DFT results

## Ti-Co-Cu compound TiCoCu2 (space group Pmmm), (110) slab, t_film = 4.3 Å
revPBE results
remark: doubtful
DOS near EF (about ±0.2 eV): 1.049 states/eV per atom
spin polarization around the Fermi energy: -41.60 %
largest atomic spin magnetic moment: 1.028 μ_B

## In2Al2AsSb3 (space group Pm), Te substituting for As (site 1 of 2), 1 of 4 replaced
DFT-r2SCAN results
lattice parameter a: 8.953 Å
lattice constant b: 4.456 Å
unit-cell parameter c: 12.50 Å
mean distance between the dopant and its 4 nearest neighbours: 2.853 Å
relative variation of the volume per atom: 2.490 %

## potassium lanthanum titanium oxide (KLaTi2O6) (space group P4/mmm), Na substituting for K, 1 of 4 replaced
DFT-r2SCAN results
lattice parameter a: 3.895 Å
unit-cell parameter c: 7.839 Å
mean distance between the dopant and its 12 nearest neighbours: 2.812 Å
relative variation of the volume per atom: -0.561 %

## magnesium cadmium zinc oxide (MgCd3Zn4O8) (space group P3m1)
HSE06@PBE results
calculated widest band gap in the vicinity of the Fermi level: 1.998 eV
calculated energy separation between the highest filled and lowest empty states: 1.998 eV

## Zn2SeTe (space group P3m1)
DFT-PBEsol results
highest phonon frequency at q = 0 for the cell used in the calculation: 214.7 cm⁻¹

## nickel arsenide (NiAs2), (111) surface slab, t ≈ 10 Å, outermost As atoms replaced with P
DFT-PBEsol results
DOS near EF (about ±0.2 eV): 0.379 states/eV per atom

## ThCr2Si2-type BaRh2As2 (space group I4/mmm), (101) surface, 3.8 Å film
DFT-r2SCAN results
DOS near EF (about ±0.2 eV): 1.102 states/eV per atom

## cobalt hafnium silicide (Co2HfSi2) (space group I4/mmm), (100) slab, t_film = 5.5 Å
DFT-r2SCAN results
E_vac − EF: 4.58 eV

## indium gallium aluminum telluride (InGa2Al3Te6), Cd substituting for Ga in a sheet, 1 of 6 replaced
DFT-PBE results
largest atomic spin magnetic moment: 0.105 μ_B

## indium aluminum nitride (In5AlN6) (space group P3m1), neutral missing In atom (site 2 of 5), periodic cell with 36 atoms
B3LYP results
calculated widest band gap in the vicinity of the Fermi level: 1.078 eV
calculated energy separation between the highest filled and lowest empty states: 1.078 eV
net spin magnetisation per cell: 3 μ_B
largest atomic spin magnetic moment: 0.540 μ_B

## barium zirconium telluride (BaZrTe6) (space group Amm2), nanosheet, 1L
PBE+D3(BJ) results
DOS near EF (about ±0.2 eV): 0.400 states/eV per atom

## Y3Hf3CoHg2 (space group Amm2)
DFT-PBEsol results
DOS near EF (about ±0.4 eV): 1.154 states/eV per atom

## Bi3SbSeSTe4, nanosheet
LAK results
remark: doubtful
ionization energy: 5.28 eV

## ZrTa2C3 (space group P21/m)
DFT-PBEsol results
lattice parameter a: 5.531 Å
lattice constant b: 3.185 Å
unit-cell parameter c: 7.803 Å
mass density: 11.82 g/cc
⟨dNN⟩: 2.233 Å
interaxial angle β in the conventional cell: 90.12 deg

## scheelite ZrGeO4
DFT-r2SCAN results
volume per atom: 10.5 Å3/atom
measured: volume 10.41 Å³/atom (diffraction)

## ReSTe (space group I-4m2), neutral Te vacancy, 24-atom cell, from the pure elements
DFT-PBEsol results
remark: doubtful: it includes the strain energy of another functional's geometry
E_f: 2.58 eV

## Sr3CaHf2Sn2O12 (space group P-4)
MACE-MPA-0 (machine-learned potential) results
highest phonon frequency at q = 0 for the cell used in the calculation: 754.3 cm⁻¹

## niobium arsenide (NbAs) (space group I4_1md), (110) slab, t_film = 7.3 Å
DFT (LDA) results
specific surface energy: 2.30 J m-2

## B2 CoFe (space group Pm-3m)
DFT (LDA) results
DOS near EF (about ±0.2 eV): 0.832 states/eV per atom
average vF: 3.456 10⁵ m/s
spin polarization around the Fermi energy: -61.22 %
largest atomic spin magnetic moment: 2.662 μ_B
measured: ordered moment 2.9 μB (for Fe, ordered alloy, neutron diffraction and magnetometer)

## thorium germanide (ThGe2) (space group Cmmm)
DFT-r2SCAN results
ΔEf: -0.68 eV per atom

## Ga4AlPAs4 (space group Imm2)
MACE-MPA-0 (machine-learned potential) results
modulus of rigidity (Hill average): 37.11 GPa
VRH-averaged elastic modulus E: 95.11 GPa
Voigt-Reuss-Hill Poisson ratio ν_VRH: 0.282
estimated Vickers hardness (empirical correlation): 5.603 GPa
longitudinal sound speed in the polycrystalline material: 5.153 km s⁻¹
S-wave velocity of the polycrystalline material: 2.841 km s⁻¹

## W3MoTe8 (space group P-6m2), As substituting for Te (site 1 of 4), 12.5% As
r²SCAN+rVV10 results
remark: doubtful: the cells may differ in a second way, such as a distortion that only some of them made, so their differences needn't come from the stated change
relative variation of the volume per atom: -3.761 %

## BiPTa2O4Se4 (space group Cm)
DFT-PBEsol results
energy of mixing ΔE_mix (reference states: BiTaO2Se2 and PTaO2Se2, both in space group Pm): -19.48 meV/atom

## Zn4SO3 (space group P-43m)
BLYP results
remark: doubtful: the differences between the cells may be largely numerical noise or rounding
modulus of rigidity (Hill average): 33.88 GPa
VRH-averaged elastic modulus E: 90.19 GPa

## awaruite (Ni3Fe), Zn substituting for Fe, x_Zn = 25%
DFT-PBE results
lattice parameter a: 3.551 Å
mean distance between the dopant and its 12 nearest neighbours: 2.531 Å
relative variation of the volume per atom: 0.499 %

## Pt-Ni-Al compound Pt3NiAl4 (space group R3), Li substituting for Ni, 1 of 4 replaced
DFT-r2SCAN results
DOS near EF (about ±0.4 eV): 0.142 states/eV per atom

## Sn2Ge2P2IBr, nanosheet
DFT-PBEsol results
mean in-plane stiffness (2D Young's modulus): 63.36 N/m
enthalpy of mixing from the two-dimensional end members SnGePI and SnGePBr of the same structure type: 0.987 meV/atom

## InGaP2 (space group R-3m), (11-20) surface, 7.6 Å film
DFT-PBE results
E_vac − EF: 4.84 eV

## Au (space group Fm-3m), (111) surface, 9.4 Å film
DFT-PBE results
remark: doubtful: it includes the strain energy of another functional's geometry
specific surface energy: 0.66 J m-2
measured: Au (Fm-3m): mean surface energy 1.41 J/m² (at melting point, in vacuum, zero creep)

## α-LiGaO2(11-20), t_film = 4.4 Å
HSE06@PBE results
calculated direct gap Eg,dir: 3.711 eV
measured: bulk LiGaO2 (Pna21): band gap 5.2 eV

## β-Si3N4, neutral interstitial Li atom, in the nitrogen-rich limit, using a cell of 42 atoms
DFT-PBE results
remark: doubtful: it includes the strain energy of another functional's geometry
E_f: 2.12 eV

## Mg3Al2O6 (space group R3m), Sb substituting for Mg (site 2 of 3), 1 in 12
MACE-MPA-0 (machine-learned potential) results
substitutional energy: 5.55 eV